Computed values

orthorhombic Hg2PbZnSeTe3 (space group Pmm2), on the lattice of ZnCdHg2SeTe3 by HSE06 -> calculated electronic band gap 0.42 eV
NbCo2Cu (space group Fm-3m), +1.5% biaxial strain in the (001) plane by r²SCAN -> volume 12.3 Å³/atom
orthorhombic ordered Ge0.2Si0.8 (space group Imm2) by PET-OMat-S (machine-learned potential) -> κl,avg (300 K) 51.37 W/(m K), isotopically pure lattice thermal conductivity κ_pure at room temperature, averaged over x, y and z 55.78 W/(m K); vs measured: Ge0.2Si0.8 (alloy, Fd-3m): thermal conductivity = 9 W/(m K) (298 K, bulk alloy, approximate)
CsKScBiTe4 (space group P2/m) by r²SCAN -> wavenumber of the lowest-lying optical phonon at the Brillouin zone centre (negative if imaginary) 36.09 cm-1, average ε∞ 8.422, directionally averaged long-wavelength refractive index 2.902
MgIn2SiO6 (space group R3) by PBEsol -> hole effective mass (harmonic mean over directions) 4.079 mₑ, polycrystalline shear modulus in the Voigt-Reuss-Hill approximation 90.16 GPa, VRH Young's modulus 227.2 GPa, elastic stiffness c11 334.0 GPa, elastic stiffness c12 139.4 GPa
hexagonal Co3ScB2 (space group P6/mmm), +3% uniaxial strain along [11-20] by TM -> volume 10.1 Å³/atom; vs measured: unstrained Co3ScB2 (P6/mmm): volume = 10.27 Å³/atom (diffraction)
Hf2FeZn3 (space group R-3m) by PBEsol -> elastic stiffness c33 233.1 GPa, elastic stiffness c44 91.86 GPa, maximum phonon frequency at Γ (simulation cell) 328.9 cm-1, maximum local spin moment 1.372 Bohr magnetons, polycrystalline Poisson's ratio ν (Hill average) 0.262, isotropic aggregate VP 4.544 km/s
trigonal ordered KGe0.5Sn0.5Bi (space group P3m1) by PBEsol -> elastic stiffness c44 12.35 GPa, polycrystalline Poisson's ratio ν (Hill average) 0.267, isotropic aggregate VP 2.709 km/s, polycrystalline transverse sound velocity 1.529 km/s, θD^el 153.9 K
tetragonal GaMnSi (space group I4/mmm), +1% biaxial strain in the (001) plane by SevenNet-0 (machine-learned potential) -> E_strain 1.417 meV/atom, average in-plane stress (tensile positive) 1.666 GPa
triclinic AsP7 (space group P1) by r²SCAN+D3(BJ) -> average distance from As to its 3 nearest neighbors 2.345 Å
thortveitite (Sc2Si2O7) (space group C2/m) by PBEsol -> static dielectric constant ε0 10.5
tetragonal SnCdCa2N (space group P4/mmm) by r²SCAN -> ρ0λ along c 12.78 10⁻¹⁶ Ω m²
cubic MgCa3Se4 (space group Pm-3m) by PBEsol -> electron effective mass m* 0.17 mₑ
rhombohedral InZr2N (space group R3m) by r²SCAN -> resistivity ρ at 300 K 31.8 μΩ-cm
tetragonal TlAg2BSe4 (space group I-4) by r²SCAN -> D_calc 6.440 g/cm3, mean NN distance 2.301 Å, a 5.929 Å, length of lattice vector c 10.96 Å, ⟨dNN⟩ (Tl site, 4-fold coordination) 2.702 Å
monoclinic GeSiCSn (space group Cc) by r²SCAN -> volume 17.9 Å³/atom
orthorhombic ZnHg2SSe2 (space group Imm2), on the lattice of Cd2ZnSSe2 by r²SCAN+SOC (remark: doubtful: the gap is so narrow that the bands may be crossed or inverted) -> calculated electronic band gap 0.08 eV
HfPtNiCu (space group F-43m) by PBEsol (remark: without LO-TO splitting) -> top zone-centre optical mode 181 cm-1
rhombohedral ordered Mg0.5Cd0.5Se (space group R3m) by MACE-MPA-0 (machine-learned potential) (remark: without LO-TO splitting) -> top zone-centre optical mode 293 cm-1
rhombohedral InCdAsS (space group R3m) by mBJ -> electron effective mass m* 0.12 mₑ
orthorhombic HfScB4 (space group Immm) by r²SCAN -> D_calc 7.427 g/cm3, mean NN distance 2.046 Å, a 3.137 Å, b 5.440 Å, length of lattice vector c 6.988 Å, ⟨dNN⟩ (Hf site, 12-fold coordination) 2.518 Å
tetragonal Al2ZnW (space group I-4m2) by SOGGA -> wavenumber of the lowest-lying optical phonon at the Brillouin zone centre (negative if imaginary) 141.6 cm-1
trigonal Ti2HfSiC4 (space group P3m1) by TASK -> hole effective mass (harmonic mean over directions) 1.176 mₑ
tetragonal ZnMg2N2 (space group I4/mmm), -3.6% biaxial strain in the (100) plane, other dimensions held by r²SCAN0 -> calculated direct gap Eg,dir 2.079 eV